Within DFT-PBE, Nb6Ni6C (Fd-3m) is found to have a lattice parameter a of 11.23 Å.
Within DFT-PBEsol, TiNbO4 (I-4m2) (at 5 GPa) is found to have a lattice parameter a of 3.907 Å, a c of 9.116 Å, a density of 4.886 g/cm³, a mean distance to the closest neighbouring atom of 1.973 Å, a minimum distance from O to its nearest neighbors of 1.972 Å and a maximum distance from O to its first-shell neighbors of 2.008 Å.
VSe (Cmcm) (at 8 GPa) was studied in DFT-PBEsol, where its lattice parameter a equals 3.669 Å, its unit-cell edge length b equals 5.656 Å, its c equals 5.958 Å, its density equals 6.980 g/cm³, its mean distance to the closest neighbouring atom equals 2.493 Å and its minimum distance from V to its nearest neighbors equals 2.493 Å.
Within DFT-PBE, PtCu2 (P-3m1) (+1.5% biaxial strain in the (0001) plane) is found to have a lattice parameter a of 2.739 Å, a c of 6.315 Å, a density of 13.04 g/cm³, a mean distance to the closest neighbouring atom of 2.581 Å, a minimum distance from Cu to its nearest neighbors of 2.529 Å and a maximum distance from Cu to its first-shell neighbors of 2.739 Å.
Within DFT-PBE, InSc₆YN₈ (#12) is found to have a lattice parameter a of 10.29 Å, a unit-cell edge length b of 4.610 Å, a c of 9.159 Å, a density of 4.998 g/cm³, a mean distance to the closest neighbouring atom of 2.254 Å and a cell angle beta (conventional cell) of 116.4 °.
Within DFT-PBE, VMoTi₂Si₄ (#25) (+3% (010) biaxial strain) is found to have a lattice parameter a of 3.026 Å, a unit-cell edge length b of 7.820 Å, a c of 5.073 Å, a density of 4.910 g/cm³, a mean distance to the closest neighbouring atom of 2.570 Å and a minimum distance from Ti to its nearest neighbors of 2.644 Å.
Within DFT-PBE, Ti₄Zr₃N₇ (#71) (-3% (100) biaxial strain) is found to have a lattice parameter a of 3.176 Å, a unit-cell edge length b of 4.297 Å, a c of 21.19 Å, a density of 6.468 g/cm³, a mean distance to the closest neighbouring atom of 2.134 Å and a minimum distance from Ti to its nearest neighbors of 2.121 Å.
Within DFT-PBE, Co₆PrGe₆ (#63) is found to have a lattice parameter a of 7.940 Å, a unit-cell edge length b of 17.80 Å and a c of 5.139 Å.
Ni₄GeSi₃ (#6) (-1.5% (001) biaxial strain) was studied in DFT-PBE, where its lattice parameter a equals 5.178 Å, its unit-cell edge length b equals 3.314 Å, its c equals 5.781 Å, its density equals 6.555 g/cm³, its mean distance to the closest neighbouring atom equals 2.293 Å and its minimum distance from Ni to its nearest neighbors equals 2.272 Å.
SnPb₄S₅ (#71) was studied in DFT-r2SCAN, where its lattice parameter a equals 4.202 Å, its unit-cell edge length b equals 5.947 Å, its c equals 21.02 Å, its density equals 7.006 g/cm³, its mean distance to the closest neighbouring atom equals 2.955 Å and its minimum distance from Pb to its nearest neighbors equals 2.965 Å.
Within DFT-PBE, 2H-Au (+1% (11-20) biaxial strain) is found to have a lattice parameter a of 2.929 Å, a c of 4.922 Å, a density of 18.17 g/cm³, a mean distance to the closest neighbouring atom of 2.862 Å, a minimum distance from Au to its nearest neighbors of 2.862 Å and a maximum distance from Au to its first-shell neighbors of 2.986 Å. As measured, unstrained Au (Fm-3m) has a density of 19.3 g/cm³ (pure). As measured, unstrained Au (P63/mmc) has a = 2.9, c = 4.88 Å (diffraction).
SnSiO₄ (#173) (-3% (0001) biaxial strain) was studied in DFT-PBE, where its lattice parameter a equals 5.223 Å, its c equals 9.569 Å, its density equals 3.096 g/cm³, its mean distance to the closest neighbouring atom equals 1.687 Å, its minimum distance from O to its nearest neighbors equals 1.626 Å and its maximum distance from O to its first-shell neighbors equals 1.648 Å.